First-principles data

A neutral vacant calcium site (Va(Ca)) (site 2 of 2) in orthorhombic Ca4MgS5 (space group Immm) (30-atom supercell, referenced to the pure elements) was studied in optB88-vdW (remark: doubtful: it includes the strain energy of another functional's geometry), where its defect formation enthalpy ΔH_f equals 7.74 eV.
Within GGA-PBEsol, a (100)-oriented tetragonal Al4PAs2Sb surface (space group I-42m) (d_slab = 8.6 Å) is found to have a surface energy per unit area of 1.10 J m⁻².
orthorhombic RaAg2SnS4 (space group I222) was studied in HSE06, where its average volume per atom equals 26.6 Å^3/atom.
monoclinic HfTiSi2 (space group C2) was studied in HSE06, where its Debye temperature derived from elastic moduli equals 483.3 K.
A film, in (11-20) orientation, of PbSnTe2 (slab thickness ca. 9 Å, Miller indices {110} referred to the underlying cubic lattice) was studied in N12, where its CBM depth below vacuum equals 3.58 eV.
a (110)-oriented tetragonal RuIr8 surface (space group I4/mmm) (d_slab = 11.5 Å) was studied in HISS (remark: doubtful: it includes the strain energy of another functional's geometry), where its surface energy per unit area equals 3.66 J m⁻².
Sodium at the palladium position (Na(Pd)) (site 1 of 3) in vysotskite (palladium monosulfide) (space group P42/m) (6.25% Na doping) was studied in r²SCAN+D3(BJ), where its net spin magnetisation per cell equals 1.074 Bohr magnetons and its maximum local spin moment equals 0.127 Bohr magnetons.
a (001)-oriented monoclinic BaWN3 surface (space group C2/m) (d_slab = 12.4 Å) was studied in r²SCAN+SOC (remark: doubtful: it includes the strain energy of another functional's geometry), where its surface energy per unit area equals 1.06 J m⁻².
Within GGA-PBEsol, a substitutional nickel atom (Ni(Ta)) in body-centered cubic elemental tantalum (substituted fraction x = 1/32) (remark: doubtful) is found to have a density of states within about 0.4 eV of the Fermi energy of 1.201 states/eV per atom.
tetragonal BaNiRuGe2 (space group I-4m2) was studied in optPBE-vdW, where its density of states within about 0.4 eV of the Fermi energy equals 0.392 states/eV per atom.
Cu substituting for Co in CoNiSi4 (space group Pmmn) (1 in 4) was studied in SevenNet-l3i5 (machine-learned potential), where its substitution energy equals 2.49 eV.
Within rev-vdW-DF2, orthorhombic Cu2CdSnSe2Te2 (space group Fmm2) is found to have a density of states within about 0.4 eV of the Fermi energy of 0.163 states/eV per atom.
Ba2SrCaTe4 (space group P2/m) was studied in HSE06, where its calculated widest band gap in the vicinity of the Fermi level equals 2.273 eV and its calculated gap between the highest occupied and lowest unoccupied levels equals 2.273 eV.
Within optB88-vdW, gold at the silver position (Au(Ag)) in orthorhombic AgTaS3 (space group Cmcm) (substituted fraction x = 1/6) (remark: doubtful: it includes the strain energy of another functional's geometry) is found to have a substitution energy of 0.34 eV.
Within r²SCAN, a neutral vacant zinc site (Va(Zn)) in orthorhombic MgZnTe2 (space group Pnma) (32-atom supercell, referenced to the pure elements) is found to have a defect formation enthalpy ΔH_f of 2.76 eV.
Within rev-vdW-DF2, the (11-20) surface of PdAuIn (space group R-3m) (8.8 Å film) is found to have a work function φ of 4.63 eV.
A neutral gold antisite on the indium site (Au(In)) (next to 1 Ag and 8 Au) in monoclinic Au6AgIn3 (space group P21/m) (40 atoms/cell) was studied in GGA-PBEsol, where its average outward movement of the atoms coordinating the defect site equals -0.030 Å and its maximum host-atom displacement Δr_max equals 0.239 Å.
a (010)-oriented orthorhombic Hf2ZrIn3 surface (space group Cmmm) (d_slab = 13.1 Å) was studied in HSE06, where its calculated energy gap equals 0.00 eV.
a (001)-oriented tetragonal Au2Ag surface (space group I4/mmm) (d_slab = 12.3 Å) was studied in optB86b-vdW, where its calculated energy gap equals 0.00 eV.
Within HSE06, the (100) surface of Mg2In5Bi (space group Pbam) (16.9 Å film) is found to have a density of states within about 0.2 eV of the Fermi energy of 0.360 states/eV per atom.
monoclinic Ti2Mo3 (space group C2/m) was studied in r²SCAN, where its formation energy equals -0.07 eV/atom.
a (10-10)-oriented trigonal ScAg2InO4 surface (space group P-3m1) (d_slab = 14.0 Å) was studied in HSE12s, where its CBM depth below vacuum equals 4.06 eV.
Lithium at the cadmium position (Li(Cd)) in Sr2PbO4-type dicadmium stannate (substituted fraction x = 1/8) was studied in PET-OMat-S (machine-learned potential), where its substitution energy equals -0.11 eV.
a (100)-oriented monoclinic Ti2Te3 surface (space group C2/m) (d_slab = 6.0 Å) was studied in GGA-PBEsol, where its work function φ equals 4.46 eV.
Within HSE06, hexagonal NaSe (disodium diselenide) (space group P63/mmc) is found to have a calculated energy gap of 1.50 eV.
Within r²SCAN, fluorine at the oxygen position (F(O)) (site 14 of 15) in Magnéli phase Ti8O15 (substituted fraction x = 1/30) is found to have a density of states within about 0.4 eV of the Fermi energy of 0.408 states/eV per atom, a spin polarisation in the vicinity of the Fermi level of 49.77 %, a net spin magnetisation per cell of 4.99 Bohr magnetons and a maximum local spin moment of 0.423 Bohr magnetons.
orthorhombic Cu2GeSe3 (copper germanium selenide) (space group Cmc21) was studied in rSCAN (remark: doubtful: it includes the strain energy of another functional's geometry), where its formation energy equals -0.28 eV/atom. As measured, Cu2GeSe3 (Cc) has a formation enthalpy of -173.9 kJ/mol (powder, 298 K, EMF with a solid Cu+ electrolyte).
a (0001)-oriented hexagonal TaRh3 surface (space group P63/mmc) (d_slab = 4.4 Å) was studied in r²SCAN+SOC, where its density of states within about 0.2 eV of the Fermi energy equals 1.027 states/eV per atom.
trigonal Sc7Hf2 (space group P-31m) was studied in HSE06, where its density of states within about 0.4 eV of the Fermi energy equals 1.118 states/eV per atom.
Within GGA-PBEsol, a neutral Ti-on-Ru antisite in Ti6RuCu5 (space group P4mm) (48-atom cell) is found to have a density of states within about 0.4 eV of the Fermi energy of 0.754 states/eV per atom.
Within PET-MAD-S 1.6 (machine-learned potential), N substituting for C in Ta3Al2C (space group P4132) (1 in 4) is found to have a substitution energy of -1.25 eV.
Within HSE06, a neutral germanium antisite on the tellurium site (Ge(Te)) (site 1 of 5) in monoclinic Ge3Sb2SeTe5 (space group Cm) (33-atom supercell, referenced to the pure elements) (remark: doubtful: it includes the strain energy of another functional's geometry) is found to have a defect formation enthalpy ΔH_f of 1.05 eV.